Calculated properties

NbW2ReTe8 (Pmm2) by HSEsol -> calculated smallest direct gap 1.000 eV
wurtzite ZnO (P6_3mc), -0.75% biaxial strain in the (0001) plane by HSE06@PBE -> calculated smallest direct gap 2.448 eV [measured: unstrained ZnO (P63mc): band gap 3.4 eV]
ordered YIn0.5Ga0.5O3 (R3) by AM05 -> calculated smallest direct gap 3.021 eV
ordered GaTe0.25Se0.5S0.25 (P3m1) by r²SCAN+D3(BJ) -> calculated smallest direct gap 0.876 eV
ordered Hf0.5Ti0.5O2 (Pc) by GW (G0W0 from PBEsol) -> calculated smallest direct gap 4.770 eV
GaBAs2 (R3m), +1% biaxial strain in the (10-10) plane by DFT (PBEsol) (remark: doubtful: the gap is so narrow that the bands may be crossed or inverted) -> calculated smallest direct gap 0.181 eV
Ba2MgBr6 (P-3m1) by rSCAN -> calculated smallest direct gap 3.868 eV
wurtzite LiF by PBE0@PBE -> calculated smallest direct gap 10.65 eV [measured: LiF (Fm-3m): band gap 13.6 eV (direct)]
LaYAl2O6 (I-42m), +1.6% uniaxial strain along [100] by HSE06 hybrid DFT -> calculated smallest direct gap 5.237 eV
half-Heusler ScPtSb (F-43m) by GW (G0W0 from PBE) -> calculated smallest direct gap 0.731 eV
Pb6Se5Te (P3m1) by HSE06 hybrid DFT -> calculated smallest direct gap 1.424 eV
MgCdZnO3 (P3m1), -3% biaxial strain in the (0001) plane, other dimensions held by HSE06@PBE -> calculated smallest direct gap 2.951 eV
ordered Mg0.25Cd0.25Zn0.5Se (Pm), on the lattice of MgCdZn2S4 by DFT (PBE) -> calculated smallest direct gap 1.704 eV
LiInF4 (R-3m) by DFT-LDA -> calculated smallest direct gap 3.905 eV
Cd5HgS2Se4 (P3m1) by DFT (PBE) -> calculated smallest direct gap 0.222 eV
tetragonal perovskite BaTiO3 by DFT-LDA -> calculated smallest direct gap 2.262 eV [measured: smallest direct gap 3.13 eV (tetragonal, single crystal, 298 K, from k^2 extrapolation, optical absorption edge)]